Simulation summary

| Crystal | Space group | Case | Functional | Valence band maximum below the vacuum level [eV] | experimental value |
|---|---|---|---|---|---|
| rhombohedral InSnTe (indium tin telluride) | R-3m | 2D sheet, 1-layer slab | SG4 | 4.56 | - |
| monoclinic PtS2Cl2 | C2/m | 2D sheet, 4L | HSE06+D3 | 7.39 | - |
| tungstenite (tungsten disulfide) | P6_3/mmc | 2D sheet, 1-layer slab | LDA | 5.63 | WS2 (R3m): ionisation energy 5.74 eV (film, 1 layer) |
| monoclinic Hg2Cd3Se2Te3 | Cm | (010)-oriented surface, 4.5 Å thick | PBEsol | 5.36 | - |